| Formula | Space group | System | measured | Theory | Result |
|---|---|---|---|---|---|
| Sr2CaRhS6 | P21/c | - | - | SCAN+rVV10 | N(E) within ~0.4 eV of EF 0.423 states/eV per atom |
| AlB2-type TiB2 | P6/mmm | +3.6% uniaxial strain along [11-20], other dimensions held | - | r2SCAN | N(E) within ~0.2 eV of EF 0.132 states/eV per atom; strain energy Es 21.77 meV per atom; σ_uniaxial (tensile > 0) 22.00 GPa |
| V7Ni | I4/mmm | - | - | PBEsol | volume 12.6 Å3/atom |
| MoAl5 | R-3c | - | volume 15.47 Å³/atom (diffraction) | HSE06 | volume 15.2 Å3/atom |
| SnAuSb | F4̄3m | - | - | PET-OMAD-S (machine-learned potential) | formation energy -0.06 eV atom⁻¹ |
| GaPt₆Cr | P4/mmm | - | - | r2SCAN | volume 14.9 Å3/atom |
| Cd₂Eu | Imma | - | - | PBEsol+SOC | calculated VBM–CBM gap 0.00 eV |
| GaIn₅Sb₆ | C222 | (010) in-plane biaxial strain of +2% | - | PBEsol | strain energy Es 4.537 meV per atom; average in-plane stress (σxx + σyy)/2 (tensile > 0) 1.111 GPa |